Simulation summary

According to DFT (LDA), nickel in Fm-3m has a net moment of 0.63 μB/atom. In the lab, it shows a saturation moment per atom of 0.6 μB (bulk value). At the PET-OMAD-S (machine-learned potential) level, Ta3CN2 in Pmm2 (-2.4% uniaxial strain parallel to [100]) shows a volume of 11.3 Å³/atom. According to DFT (LDA), alpha-beryllia has a volume of 6.6 Å³/atom. When it is measured, the volume is 6.90 Å³/atom (diffraction). At the PET-MAD-S 1.6 (machine-learned potential) level, B2NP in R3m shows a bulk modulus of 227 GPa.